Computed values

LAK predicts that Mg₃SeTe₂ (Imm2) has an atomic volume of 31.7 Å³/atom. PBEsol gives Cs₂PdI₆ (I4/mmm) (under biaxial strain of -0.5% in the (001) plane) a lattice parameter a of 8.821 Å, a c lattice constant of 8.981 Å, a calculated density of 5.388 g/cm3, an avg. NN distance rNN of 2.967 Å, a minimum distance from I to its nearest neighbors of 2.627 Å and a distance from iodine to the furthest atom in its first coordination sphere of 3.035 Å. In experiments on unstrained Cs2PdI6 (I4/mmm), a = 8.987, c = 9.24 Å (single crystal, single-crystal X-ray diffraction). PBE predicts that ScIn₂GaO₆ (R3) ((0001)-plane biaxial strain: +2.4%, cell clamped out of plane) has an avg. NN distance rNN of 2.088 Å, a minimum distance from Ga to its nearest neighbors of 2.022 Å and a distance from gallium to the furthest atom in its first coordination sphere of 2.163 Å. PBEsol predicts that PbTiO2S (Pmm2) has a heat of formation of -1.83 eV per atom. WC gives MoNiSi₂ (P2₁) a D(E) averaged from about 0.2 eV below to about 0.2 eV above EF of 0.396 states/eV per atom. GLLB-SC predicts that ordered Cd₀.₂₅Zn₀.₇₅S (P3m1) (uniaxial strain ∥ [0001]: +0.8%) has a calculated lowest direct bandgap of 2.765 eV. Experimentally, Cd0.25Zn0.75S (alloy, P63mc) has a band gap of 3.2 eV (film, optical absorption). HSE06 predicts that an atomically thin sheet of ScBiSb₂Te₆ has a calculated lowest direct bandgap of 1.653 eV. PET-MAD-S 1.6 (machine-learned potential) gives SnSi₄CGe₄ (R3m) (remark: without LO-TO splitting) an ω_max(Γ) of 756 1/cm. PBEsol gives PdCuCoSn (F4̄3m) (at 5 gigapascals) an atomic volume of 13.8 Å³/atom. PBE predicts that In2ScAl2N5 (R3m) has an electron effective mass of 0.19 m0. r²SCAN gives SrSi₂ (P3̄m1) an atomic volume of 23.5 Å³/atom. When SrSi2 (P4332) is measured, the volume is 23.26 Å³/atom (diffraction). r2SCAN0 gives GaBAs₂ (R3m) a calculated Eg of 1.70 eV. PBE+D3(BJ) gives Ag₂ZnSiSe₄ (P3̄m1) a heat of formation of -0.08 eV per atom. r²SCAN predicts that Sr₂PbZrO₆ (Fm3̄m) (at 7.5 gigapascals) has a hole conductivity effective mass (directional harmonic mean) of 0.660 m0. Stillinger-Weber (force field) predicts that ordered HgS₀.₂₅Se₀.₇₅ (Pm) has an isotropic shear modulus μ (Hill approximation) of 20.02 GPa, a Young's modulus E in the Hill approximation of 53.59 GPa, a Poisson's ratio (Hill) of 0.339, a vL (polycrystal) of 3.176 km s⁻¹, a transverse acoustic velocity vT in polycrystalline form of 1.569 km s⁻¹ and a ΘD (elastic) of 174.1 K. SevenNet-0 (machine-learned potential) gives BaMnSb2 (I4/mmm) (at 1 GPa) an atomic volume of 30.2 Å³/atom. Experimentally, BaMnSb2 (I4/mmm) at ambient pressure has a volume of 31.22 Å³/atom (diffraction). PBE predicts that MnFeNi2 (P4/mmm) has a net spin moment of 1.88 Bohr magnetons per atom. HSE06@PBE predicts that CdHgPBr (Pmm2) has a calculated Eg of 1.68 eV. PBEsol gives a sheet of GeIn2Te4 (-0.75% biaxial strain in its plane) an E_vac − EF of 5.15 eV. LDA gives alpha-PtO2 (P-3m1) (+3.6% biaxial strain in the (0001) plane, other dimensions held) a lowest optical phonon frequency at Γ (imaginary shown as negative) of 479.8 1/cm. RPBE gives ordered Mg₀.₅Cd₀.₅O (P4/mmm) (remark: doubtful: it includes the strain energy of another functional's geometry) a heat of formation of -1.56 eV per atom. PBE predicts that HfPtSi (F4̄3m) has a heat of formation of -0.98 eV per atom. optB88-vdW gives B1 HfN a heat of formation of -2.10 eV per atom. When HfN (Fm-3m) is measured, the formation enthalpy is -88.2 kcal/mol (B1, 298 K). r²SCAN predicts that CdHfO₃ (Cm) (remark: doubtful: it includes the strain energy of another functional's geometry) has a heat of formation of -2.66 eV per atom. PBEsol gives an atomically thin sheet of NbSe₂ (in-plane εxx = εyy = +1%) (remark: without LO-TO splitting) an ω_max(Γ) of 288 1/cm. PBEsol+SOC gives diamond (C) (at 1.5 gigapascals) a calculated lowest direct bandgap of 5.621 eV. When C (diamond, Fd-3m) at ambient pressure is measured, the smallest direct gap is 7.12 eV (natural diamond, onset of direct absorption, optical absorption). PBEsol gives PbFCl-type SrFBr an electron effective mass of 0.50 m0. PBEsol gives Ta (Im-3m) a B0 of 212 GPa. Experiment gives Ta (Im-3m) a bulk modulus of 192 GPa (bcc). PBEsol predicts that ordered ZnSe₀.₂Te₀.₈ (Imm2) ((001)-plane biaxial strain: +2.25%, cell clamped out of plane) has a strain energy Es of 8.320 meV per atom and an average in-plane stress (σxx + σyy)/2 (tensile > 0) of 2.396 GPa. PBEsol predicts that wurtzite CuH ((101̄0)-plane biaxial strain: +2%, cell clamped out of plane) has a lowest optical phonon frequency at Γ (imaginary shown as negative) of 86.96 1/cm. PBE+D3(BJ) gives In2Ga2SSe3 (P3m1) a hole conductivity effective mass (directional harmonic mean) of 0.178 m0, an isotropic shear modulus μ (Hill approximation) of 16.29 GPa, a Young's modulus E in the Hill approximation of 41.09 GPa, a stiffness matrix element C11 of 75.45 GPa and a stiffness matrix element C12 of 22.06 GPa. r²SCAN predicts that ordered Nb₀.₄Ta₀.₆C (C2/m) has a calculated density of 11.70 g/cm3, an avg. NN distance rNN of 2.226 Å, a lattice parameter a of 9.996 Å, a b-axis length of 4.477 Å, a c lattice constant of 7.070 Å and a β (conventional cell) of 135.0 °.